Calculated properties

With DFT-r2SCAN, we obtain for YAlO3 (yttrium orthoaluminate) (Imma) a mean atomic volume of 10.1 Å3/atom. When YAlO3 (P63/mmc) is measured, the volume is 12.34 Å³/atom (diffraction). With DFT-r2SCAN, we obtain for Ir2Pt2GeSi3 (Pm) a mean atomic volume of 15.0 Å3/atom. Calculations on CdZnNb2S7 (C2) with PET-OMat-S+D3(BJ) (machine-learned potential) yield a mean atomic volume of 23.5 Å3/atom. With DFT-r2SCAN, we obtain for rocksalt strontium selenide (at 2 GPa) a mean atomic volume of 29.7 Å3/atom. As measured, SrSe (Fm-3m) at ambient pressure has a volume of 30.23 Å³/atom (diffraction). With PBE+D3(BJ), we obtain for Sb4Se3Te3 (Pmn21) (+1% biaxial strain in the (010) plane) a mean atomic volume of 29.1 Å3/atom. With EAM (force field), we obtain for MgPd6Au (P4/mmm) a mean atomic volume of 15.7 Å3/atom. With r²SCAN+D3(BJ), we obtain for HfPtSe4 (C2/m) (-0.5% biaxial strain in the (100) plane) a mean atomic volume of 23.5 Å3/atom. Calculations on Cu5FBr4 (I4/mmm) (at 3 GPa) with DFT-PBEsol yield a mean atomic volume of 17.2 Å3/atom. Calculations on Ge3Si5 (Cm) (+1% uniaxial strain along [100]) with DFT (LDA) yield a mean atomic volume of 20.8 Å3/atom. Calculations on ZrSiGe2 (P3m1) with MACE-MPA-0 (machine-learned potential) yield a mean atomic volume of 24.2 Å3/atom. Calculations on Bi3SbTe6 (R3m) (-3% biaxial strain in the (0001) plane) with PBE+D3(BJ) yield a mean atomic volume of 32.1 Å3/atom. Calculations on HfVO4 (I-4m2) (started as F222) with DFT (LDA) yield a mean atomic volume of 11.9 Å3/atom. Calculations on ScCu2PS2 (I4/mmm) with DFT-PBEsol yield a mean atomic volume of 17.8 Å3/atom. With DFT-PBE, we obtain for wurtzite AlN (P63mc) (+1.6% uniaxial strain along [11-20]) a mean atomic volume of 10.8 Å3/atom. Measurements on unstrained AlN (P63mc) find a volume of 10.43 Å³/atom (diffraction). Calculations on RbNbNCl (P-6m2) with MACE-MPA-0 (machine-learned potential) yield a mean atomic volume of 18.0 Å3/atom. With DFT-PBE, we obtain for Rb2Pd3Se4 (Fddd) a mean atomic volume of 28.7 Å3/atom. Calculations on CdZnSeTe (R3m) with DFT-PBEsol yield a mean atomic volume of 22.5 Å3/atom. With DFT-PBE, we obtain for HgGeN2 (P3m1) a mean atomic volume of 14.7 Å3/atom. Calculations on Mn2Co4GeSb (R-3m) with PET-OMat-S (machine-learned potential) yield a mean atomic volume of 12.7 Å3/atom. With PET-MAD-S 1.6 (machine-learned potential), we obtain for W5Mo2 (I4/mmm) a mean atomic volume of 15.9 Å3/atom. Calculations on bcc Fe (Im-3m) with SCAN yield a mean atomic volume of 11.4 Å3/atom. In the lab, it shows a volume of 11.70 Å³/atom (8 K, diffraction). Calculations on InGa2PAs2 (P3m1) with DFT (LDA) yield a mean atomic volume of 23.0 Å3/atom. With PET-OMat-S (machine-learned potential), we obtain for MoMnB4 (Pmmm) a mean atomic volume of 8.3 Å3/atom. With DFT-PBE, we obtain for HfZrGe2O8 (I-4) a mean atomic volume of 10.7 Å3/atom. With DFT-PBEsol, we obtain for PbAl2HfO6 (P4/mmm) (at 4 GPa) a mean atomic volume of 9.9 Å3/atom. With LAK, we obtain for wurtzite gallium arsenide (at 2 GPa) a mean atomic volume of 23.3 Å3/atom. When GaAs (F-43m) at ambient pressure is measured, the volume is 22.59 Å³/atom (diffraction). Calculations on Mg2AsCl (P3m1) (-1.2% biaxial strain in the (0001) plane) with DFT-PBEsol yield a mean atomic volume of 22.5 Å3/atom. With MACE-MPA-0 (machine-learned potential), we obtain for ordered Hf0.5Zr0.5O2 (P21) a mean atomic volume of 12.0 Å3/atom. Calculations on Pb2GaSbO6 (P4/mmm) (+2% biaxial strain in the (100) plane) with PET-OMAD-S (machine-learned potential) yield a mean atomic volume of 12.9 Å3/atom. With spline MEAM (force field), we obtain for β-titanium a mean atomic volume of 17.5 Å3/atom. Experiment gives it a volume of 17.68 Å³/atom (298 K, diffraction). With SevenNet-l3i5 (machine-learned potential), we obtain for WCrAl10 (P312) a mean atomic volume of 15.2 Å3/atom. With PET-OMat-S (machine-learned potential), we obtain for Fe2CoNi (P4/mmm) a mean atomic volume of 11.4 Å3/atom.